Simulation summary

monoclinic Ca8Te3SeH8 in C2/m, on the lattice of Sr8Te3SeH8
functional: HSE06
calculated bandgap: 1.92 eV

GeSnSSe3 in Cm, on the lattice of TiSnSSe3
functional: HSE06
calculated bandgap: 0.70 eV

orthorhombic Br in Cmce
functional: HSE06+D3
calculated bandgap: 2.95 eV

cubic Ti4IrRh3As4 in P-43m, on the lattice of Hf4IrRh3As4
functional: PBEsol
calculated bandgap: 0.79 eV

rhombohedral AgBiTe2 in R-3m, started as R-3m
functional: HSE06
calculated bandgap: 0.38 eV
measured: AgBiTe2 (rocksalt (B1), Fm-3m): band gap 0.3 eV

rhombohedral Rb2CaSe2O8 in R-3m, -0.75% biaxial strain in the (0001) plane
functional: TASK
calculated bandgap: 5.92 eV

rhombohedral BaGeF in R-3m
functional: HSE06
calculated bandgap: 0.00 eV

monoclinic BaLaNiSbO6 in Cm, at 2 GPa
functional: PBE0-1/3
calculated bandgap: 5.88 eV

monoclinic FeWS2Se2 in C2/m
functional: PBEsol+DMFT
calculated bandgap: 0.00 eV

Co6N in P-31m, spins ferromagnetic
functional: PBEsol
calculated bandgap: 0.00 eV

tetragonal Ag4Cl2IBr in I-4
functional: ωB97X
calculated bandgap: 6.89 eV

Be3N2 in P63/mmc, -1.5% biaxial strain in the (0001) plane
functional: r2SCAN
calculated bandgap: 3.95 eV
measured: Be3N2 (Ia-3): band gap 3.8 eV (film, ellipsometry)

MgY2Cu2 in P4/mbm
functional: HSE03
calculated bandgap: 0.00 eV

trigonal PtSn2V2S10 in P-3m1
functional: sX-LDA
calculated bandgap: 0.00 eV

Zr4TiMg5 in P4/mmm, +2% biaxial strain in the (001) plane
functional: HSE12
calculated bandgap: 0.00 eV

tetragonal SbPS in P4/nmm, on the lattice of SbPSe
functional: r2SCAN+D3(BJ)
calculated bandgap: 0.00 eV

monoclinic Ag3Cd2AsO6 in C2/m
functional: LDA
calculated bandgap: 0.00 eV

orthorhombic SrPdFeAs2 in F222
functional: HSE06
calculated bandgap: 0.00 eV

trigonal Pb4Sn2SeTe5 in P3m1
functional: r2SCAN
calculated bandgap: 0.52 eV

CuInSb in I4mm, on the lattice of AgInSb
functional: HSE06
calculated bandgap: 0.00 eV

C19H14F6N2 in P-1
functional: optB88-vdW
calculated bandgap: 1.80 eV

trigonal Rb2TcF6 in P-3m1
functional: r2SCAN-L
calculated bandgap: 0.00 eV

orthorhombic AgSnTlS3 in Cmcm, +1.6% biaxial strain in the (001) plane, other dimensions held
functional: vdW-DF-cx
calculated bandgap: 0.39 eV

monoclinic PbCdSn2Se4 in P2/m
functional: r2SCAN-L
calculated bandgap: 0.00 eV

tetragonal V3W2Al in P4/mmm
functional: r2SCAN
calculated bandgap: 0.00 eV

trigonal Cu3AlGa2Te6 in P31m
functional: r2SCAN+D3(BJ)-ATM
calculated bandgap: 0.00 eV

monoclinic Cs2CaZn2Te4 in C2/m
functional: HSE06
calculated bandgap: 2.20 eV

cubic VNi in Pm-3m
functional: HSE06
calculated bandgap: 0.00 eV

hexagonal PtSn, +1.2% shear strain between [11-20] and [1-100]
functional: HSE06
calculated bandgap: 0.00 eV
measured: unstrained PtSn (B8_1, P63/mmc): band gap 0 eV (a metal, no gap)

orthorhombic NdCN2F in Cmcm
functional: HSE06
calculated bandgap: 3.36 eV

tetragonal Sr2RhCdN in P4/mmm
functional: LDA
calculated bandgap: 0.00 eV

tetragonal Ba2Ca4TiO8 in I4/mmm, on the lattice of Ba2Sr4TiO8
functional: HSE06
calculated bandgap: 4.00 eV